Formula, Space group, System, observed, Functional, Remark, Formation energy per atom [eV atom⁻¹]
rhombohedral FeLaO3, R-3c, -, FeLaO3 (Pnma): formation enthalpy = -1351 kJ/mol (compiled experimental thermochemistry), DFT (r2SCAN), -, -2.77
orthorhombic HgCd2SSe2, Cmc21, -, -, DFT (r2SCAN), -, -0.59
trigonal SnPb2SeTe2, P3m1, -, -, optB86b-vdW, doubtful: it includes the strain energy of another functional's geometry, -0.42
monoclinic Sn4In3TlTi4, Cm, -, -, PET-OMat-S (machine-learned potential), -, -0.09
monoclinic Pt2Nb3TiTa2, C2, -, -, DFT (r2SCAN), -, -0.53
tetragonal Sr2SbBr, I41/amd, -, -, OFR2, doubtful: it includes the strain energy of another functional's geometry, -1.66
rhombohedral ZnNiBe6, R-3m, -, -, DFT (PBEsol), -, -0.09
Cu2Sn3, R-3c, -, -, BEEF-vdW, doubtful: it includes the strain energy of another functional's geometry, 0.10
monoclinic Cu2Ir2S3O3, Cm, -, -, DFT (r2SCAN), -, -0.46
In3GaTeSe3, -, sheet, -, vdW-DF-cx, doubtful: it includes the strain energy of another functional's geometry, -0.35
orthorhombic Ni2TiHf2, Immm, -, -, DFT (PBEsol), -, -0.35
monoclinic Ti2ZrHf2S10, C2/m, -, -, rev-vdW-DF2, -, -1.61
cubic Ga6CrLa2, Fm-3m, -, -, DFT (PBEsol), not the ground state, -0.52
monoclinic Ga2TeSe, P2/m, -, -, PET-MAD-S 1.6+D3(BJ) (machine-learned potential), -, -0.55
cubic Ni3Sb, Pm-3m, -, "Ni3Sb (δ, Pmmn): formation enthalpy = -75.3 kJ/mol", MACE-MPA-0 (machine-learned potential), -, -0.14
tetragonal Au6Mg4CaBa, I4/mmm, -, -, DFT (r2SCAN), -, -0.59